Calculated properties

1. rhombohedral HfSiO4 [R-3m]: DFT-PBE ΔEf -2.9 eV atom⁻¹; vs experiment: HfSiO4 (hafnon (zircon structure), I41/amd): formation enthalpy -2050.6 kJ/mol (298 K, drop solution calorimetry)
2. TiNiSi [F-43m]: DFT (LDA) cell volume per atom 14 Å^3/atom; vs experiment: TiNiSi (Pnma): volume 13.19 Å³/atom (diffraction)